According to Stillinger-Weber (force field), Cd4Se3Te (space group P3m1) has an average volume per atom of 29.2 Å^3/atom. According to SevenNet-0+D3(BJ) (machine-learned potential), PbSrTi2O6 (space group P4/mmm, no. 123) has an average volume per atom of 12.1 Å^3/atom. At the DFT-PBEsol level, BiO2 (space group P42/mnm, no. 136) (at p = 8 GPa) shows an average volume per atom of 14.6 Å^3/atom. Experimentally, BiO2 (P21/m) at ambient pressure has a volume of 23.80 Å³/atom (298 K, diffraction). According to DFT-PBE, Ru5Ir3Ag2 (space group Cmmm, no. 65) has an average volume per atom of 14.7 Å^3/atom. According to PET-MAD-S 1.6 (machine-learned potential), Cs2CuInCl6 (space group Fm-3m, no. 225) has an average volume per atom of 26.7 Å^3/atom. According to SCAN, rock salt RbCl (space group Fm-3m, no. 225) has an average volume per atom of 35.4 Å^3/atom. As measured, it has a volume of 35.60 Å³/atom (diffraction). According to DFT-r2SCAN, GaBP2 (space group P-3m1) has an average volume per atom of 14.5 Å^3/atom. At the PET-OMat-S (machine-learned potential) level, Ge2SbAuTe5 (space group P3m1) (-2% biaxial strain in the (0001) plane) shows an average volume per atom of 27.7 Å^3/atom.